First-principles data

rhombohedral ordered Cd0.4Zn0.6Te (R3m) was studied in PBEsol, where its directionally averaged hole effective mass (harmonic mean) equals 0.187 m_e.

Fe2PtPd9 (P4/mmm) was studied in r2SCAN, where its total magnetic moment per atom equals 0.85 μB per atom.

Within GFN1-xTB (tight binding), titanium mononitride (TiN) (uniaxially strained by +0.5% along [110]) is found to have a frequency of the lowest Γ-point optical mode (negative values denote imaginary frequencies) of 284.2 cm^-1.

Within PBEsol, monoclinic SnSi5C6 (Pm) (biaxially strained by +1.5% in the (001) plane) is found to have a directionally averaged hole effective mass (harmonic mean) of 0.547 m_e.

tetragonal ordered InP0.5As0.5 (P-4m2) (biaxially strained by +2% in the (100) plane) was studied in LDA, where its frequency of the lowest Γ-point optical mode (negative values denote imaginary frequencies) equals 60.86 cm^-1.

monoclinic HfRu2TiO8 (Pm) (8 GPa) was studied in PBEsol (remark: doubtful: the average over energy may be far from the value at the Fermi level itself, and can even change the other way), where its average DOS within approximately ±0.4 eV of the Fermi level equals 0.508 states/eV per atom.

Within LDA, monoclinic Cr3MnSe4 (P2/m) (remark: not the ground state) is found to have a total magnetic moment per atom of 1.69 μB per atom.

Within PBE+D3(BJ), SnGeGaSb3S8 (Pm) is found to have a D_calc of 4.417 g/cm3, an average nearest-neighbor distance ⟨dNN⟩ of 2.457 angstrom, a cell parameter a of 6.229 angstrom, a lattice constant b of 3.515 angstrom, a unit-cell parameter c of 15.22 angstrom and a lattice angle β of the conventional cell of 95.24 deg.

Within HSE06, anatase-type stannic oxide is found to have a calculated lowest direct band-gap energy E_dir of 3.341 eV. Measurements on SnO2 (rutile, P42/mnm) find a band gap of 3.54 eV (298 K, direct).

monoclinic calcium metavanadate (CaV2O6) (C2/m) (3 GPa) was studied in PBE, where its D_calc equals 3.274 g/cm3, its average nearest-neighbor distance ⟨dNN⟩ equals 1.783 angstrom, its minimum distance from Ca to its nearest neighbors equals 2.305 angstrom, its longest Ca–neighbour distance in the first coordination sphere equals 2.349 angstrom and its change in cell volume equals -14.40 %.

Within PBE, tetragonal CdMnTe2 (I-42d) (remark: not the ground state) is found to have a cell volume per atom of 33.7 Å3/atom.

tetragonal strontium aluminum tantalate (Sr2AlTaO6) (P4/mmm) was studied in PBE, where its cell volume per atom equals 12.3 Å3/atom.

Within PBEsol, LaB3O6 (C2/c) is found to have a cell parameter a of 9.883 angstrom, a lattice constant b of 8.146 angstrom, a unit-cell parameter c of 6.457 angstrom, a D_calc of 4.260 g/cm3, an average nearest-neighbor distance ⟨dNN⟩ of 1.482 angstrom and a lattice angle β of the conventional cell of 126.7 deg. In experiments on LaB3O6 (C2/c), b = 8.165 Å (single crystal, single-crystal X-ray diffraction, on the paper's own axes) and the density is 4.2 g/cm³ (single crystal, X-ray density, X-ray diffraction).

orthorhombic ordered Si0.125Ge0.875 (Pmm2) (biaxially strained by +1% in the (001) plane) was studied in PBE, where its cell volume per atom equals 23.8 Å3/atom.

Within PBE+D3(BJ), rhombohedral ordered AlP0.5As0.5 (R3m) (+3% axial strain along [0001] at fixed cross-section) is found to have a calculated lowest direct band-gap energy E_dir of 1.855 eV.

Within HSE06@PBE, Zn4SSe3 (P1) (Cm order with 42% unlike pairs) is found to have a calculated band gap of 2.43 eV.